At the DFT-PBE level, the (11-20) surface of RhCo (space group R-3m) (5.3 Å film) shows a work function of 4.5 eV. According to optB88-vdW, a freestanding sheet of alpha-SnO (layer number N = 1) has a calculated band gap of 3.0 eV. In the lab, SnO (P4/nmm) shows an optical gap of 4.2 eV (nanostructure, 1 layer, electron energy-loss onset). At the DFT-PBEsol level, GaAlInP2As (space group Cm) shows a mean electron mass of 0.10 m_e. According to PET-OMat-S+D3(BJ) (machine-learned potential), triclinic Cs2Ga2Te3S (space group P1) has a volume of 38 Å³/atom. According to BLYP, hexagonal HfN (10-10) (space group P63/mmc) (10.8 Å thick layer) has a calculated band gap of 0.0 eV. As measured, bulk HfN (Fm-3m) has a band gap of 0 eV (a metal, no gap). According to PBE+D4, CsCl-type KCl (110) (16.3 Å thick layer) has an ionization energy of 5.4 eV. In experiments on KCl (Fm-3m), the ionisation energy is 8.6 eV (slow-electron absorption). According to DFT-PBE, a neutral Zr vacancy (site 1 of 2) in HfZr4N5 (space group R-3m) (30-atom cell) has a density of states within about 0.4 eV of the Fermi level of 0.277 states/eV per atom. At the DFT-PBE level, rutile SnO2 (100) (space group P42/mnm) (9.7 Å thick layer) shows a surface energy of 1.1 J/m2. According to DFT (LDA), smithsonite (ZnCO3) (remark: doubtful: it includes the strain energy of another functional's geometry) has an energy of formation of -1.7 eV/atom. In the lab, it shows a formation enthalpy of -812.78 kJ/mol (298.15 K). At the MACE-MPA-0 (machine-learned potential) level, rhombohedral BAlAsSb (11-20) (space group R3m) (3.9 Å thick layer) shows a surface energy of 0.5 J/m2. At the SevenNet-l3i5 (machine-learned potential) level, PtPdSi (space group I-4m2) (remark: doubtful) shows a lowest optical phonon at the zone centre (negative if imaginary) of 151.7 cm⁻¹. At the DFT-r2SCAN level, the (11-20) surface of IrCuAl4 (space group R-3m) (4.1 Å film) shows a work function of 4.5 eV. According to vdW-DF-cx, 3R-AgInO2 (remark: doubtful: it includes the strain energy of another functional's geometry) has an energy of formation of -1.1 eV/atom. At the SevenNet-l3i5 (machine-learned potential) level, cubic ReNi2In (space group Fm-3m) shows a volume of 14 Å³/atom. According to HSE06@PBE, InGaZnO4 (space group R3m) has a calculated widest gap near the Fermi level of 3.085 eV and a calculated gap between filled and empty levels of 3.085 eV. In the lab, InGaZnO4 (R-3m) shows a band gap of 3.5 eV (single crystal). According to HSE06@PBE, monoclinic HfO2 (001) (5.2 Å thick layer) has a calculated band gap of 6.2 eV. In experiments on bulk HfO2 (monoclinic, P21/c), the band gap is 5.8 eV.